HSE06+D3(BJ) run on triclinic C8H6N2O2Se4 in P-1, no. 2, on the lattice of C8H6N2O2S4 finished: theoretical E_gap = 1.11 eV
r2SCAN+rVV10 run on TiRh in P4/mmm, +1% biaxial strain in the (001) plane finished: volume per atom = 14.8 Å³ per atom [experiment: unstrained TiRh (P4/mmm): volume 14.60 Å³/atom (diffraction)]